DFT results

| Crystal | Symmetry | System | Method | Result | experiment |
|---|---|---|---|---|---|
| TiSi2C3 | I-4m2 | +2% biaxial strain in the (001) plane | HSEsol | theoretical band gap Eg 1.66 eV | - |
| face-centered cubic Ti | - | - | r2SCAN | volume 17.4 Å³ per atom | Ti (P63/mmc): volume 17.66 Å³/atom (diffraction) |